Computed values

r2SCAN+rVV10 predicts that SnPb2O4 [P1] has an E_f of -1.4 eV per atom.
r2SCAN+D3(BJ)-ATM predicts that Au1 Ca3 In2 [P4/mmm] has a volume per atom of 26 Å³/atom.
r²SCAN gives HfZr2C3 [P3m1] (+1.6% biaxial strain in the (0001) plane) a total energy per atom referenced to zero strain of 6.130 meV per atom and a ⟨σ∥⟩ (tension positive) of 3.703 GPa.
HSE06 predicts that In2Ge2Ga2Te3Se3 [Amm2] has a density of states within about 0.4 eV of the Fermi energy of 0.262 states/eV per atom.
optB88-vdW gives α-V2O5 [Pmmn] (-0.5% biaxial strain in the (001) plane) a theoretical band gap Eg of 1.9 eV. In experiments on unstrained V2O5 (Pmmn), the optical gap is 2.31 eV (powder, diffuse reflectance).
r²SCAN predicts that As2 Ga5 P3 [Imm2] (remark: without LO-TO splitting) has a highest phonon wavenumber at q = 0 (without LO–TO splitting) of 383 cm⁻¹.
N12 predicts that Ag2 Ba1 P2 Sr1 [P-3m1] (-3.6% biaxial strain in the (0001) plane, other dimensions held) has a total energy per atom referenced to zero strain of 39.17 meV per atom and a ⟨σ∥⟩ (tension positive) of -7.988 GPa.
TM predicts that Au4 Ga1 Mg4 Sn3 [P-43m] has a density of states within about 0.4 eV of the Fermi energy of 0.337 states/eV per atom.